{"formula": "YOI (yttrium oxyiodide)", "sg": "P4/nmm", "case": "(001) surface plane", "xc": "HSE06, with the vacuum from r2SCAN+rVV10", "ionisation energy by HSE06 at the most stable face [eV]": 6.81, "electron affinity by HSE06 [eV]": 2.41}
{"formula": "InSnF3", "sg": "R-3", "xc": "DFT-HSE06", "theoretical least direct gap [eV]": 3.49}
{"formula": "bis(dimethylamino)dimethylgermane at 120 °C", "xc": "B3LYP-D3(BJ)", "saddle energy on oxide [eV]": -0.19, "reaction energy on oxide [eV]": -0.64}
{"formula": "delta-dinickel silicide", "case": "compare: mixture", "xc": "DFT (LDA)", "volume in LDA [Å³ per atom]": 10.32, "formation energy in LDA [eV per atom]": -0.645, "experiment": "volume 10.92 Å³/atom (diffraction), formation enthalpy -34.1 kcal/mol (orthorhombic, 298 K)"}
{"formula": "InAs–47% GaAs solid solution with 10^19.3 cm⁻³ Be doping, grown at 500 °C (anion share 0.8)", "xc": "VASP (PBEsol)", "log10 of the holes per cm³": 19.30, "acceptor level [eV]": 0.0173, "log10 of the solubility per cm³": 19.87, "supersaturation [eV]": -0.186}
{"formula": "Ca5Pd2Bi", "sg": "I4/mcm", "case": "interstitial H", "xc": "DFT (LDA)", "binding energy of one added H atom [eV]": 1.04, "volume that one added H atom takes up [Å³]": -4.7, "change of the cell's net moment with one H atom added [μB]": 0.00}
{"formula": "Hf3Ru2Au4", "sg": "I4/mmm", "xc": "DFT-r2SCAN", "density [g/cm³]": 16.07, "energy above competing phases [meV/atom]": 108, "cohesive energy [eV/atom]": 5.57, "states at Fermi level [per eV per atom]": 0.41}
{"formula": "LaCu5Sb", "sg": "P2_1/m", "xc": "the learned potential PET-MAD, at its own relaxed structure and not DFT's", "volume in a learned potential, at its own relaxed structure [Å³ per atom]": 17.42, "formation energy in a learned potential, at its own relaxed structures [eV per atom]": -0.292, "energy above rivals in a learned potential, at its own relaxed structures [meV per atom]": 139}
{"formula": "body-centered cubic molybdenum", "case": "(211) surface plane", "xc": "DFT-PBE", "surface energy [J/m2]": 2.92, "experiment": "Mo (Im-3m): mean surface energy 1.96 J/m² (solid at melting point)"}
{"formula": "LaBi3O6", "sg": "P2/c", "xc": "DFT-r2SCAN", "volume [Å³/atom]": 18.6}
{"formula": "La2Rh2Al", "sg": "C2/c", "xc": "DFT-PBEsol", "density [g/cm³]": 7.89, "states at Fermi level [per eV per atom]": 0.56}
{"formula": "Na3YCl6 (sodium yttrium chloride)", "sg": "R3", "xc": "r2SCAN+rVV10", "theoretical least direct gap [eV]": 5.87}